Computed values

At the hybrid DFT (HSE06) level, monoclinic Na$_3$OsO$_4$(OH)$_2$ [P2$_1$/m] shows a calculated E$_g$ of 2.2 eV.

Measurements on Cu2GeSe3 (monoclinic) find a band gap of 0.78 eV. According to DFT (r2SCAN), trigonal Cu$_2$GeSe$_3$ [P31m] has a calculated E$_g$ of 0.0 eV.

At the hybrid DFT (HSE06) level, K2LiAsS4 [No. 121] shows a calculated E$_g$ of 3.2 eV.

According to DFT (r2SCAN), Li2FeF4 [P-1] has a calculated E$_g$ of 1.0 eV.

In experiments on ZnSc2Se4 (Fd-3m), the band gap is 1.35 eV (powder, diffuse reflectance). At the HSE06+D3 level, ZnSc$_2$Se$_4$ spinel shows a calculated E$_g$ of 0.9 eV.

According to DFT (r2SCAN), trigonal BaYCu$_2$Ge$_2$ [P-3m1] has a calculated E$_g$ of 0.0 eV.

According to DFT (r2SCAN), hexagonal Hf$_5$Al$_3$ [P6$_3$/mcm] has a calculated E$_g$ of 0.0 eV.

According to HSEsol, SrAg2ZrSe4 [I222] has a calculated E$_g$ of 0.9 eV.

At the hybrid DFT (HSE06) level, tetragonal TmOBr [P4/nmm] (remark: 4f levels left out) shows a calculated E$_g$ of 5.7 eV.

At the DFT (PBE) level, Nb2Mo2Fe3 [P6/mmm] shows a calculated E$_g$ of 0.0 eV.

According to hybrid DFT (HSE06), NaHfON [R3m] has a calculated E$_g$ of 4.8 eV.

According to hybrid DFT (HSE06), monoclinic Rb$_3$TbI$_6$ [C2] (remark: 4f levels left out) has a calculated E$_g$ of 4.6 eV.

As measured, KTaO3 (Pm-3m) has a band gap of 3.5 eV (perovskite, approximate). At the an optimally tuned hybrid with spin-orbit coupling level, KTaO3 [Pm-3m] shows a calculated E$_g$ of 3.9 eV.

At the DD-r2SCANH with spin-orbit coupling level, monoclinic BaBOF$_3$ [P2$_1$] shows a calculated E$_g$ of 12.0 eV.

At the hybrid DFT (HSE06) level, rhombohedral MgAl$_2$ZrN$_4$ [R-3m] shows a calculated E$_g$ of 2.7 eV.

At the DFT (PBE) level, cubic Cs$_6$SnI$_2$ [Fm-3m] shows a calculated E$_g$ of 0.0 eV.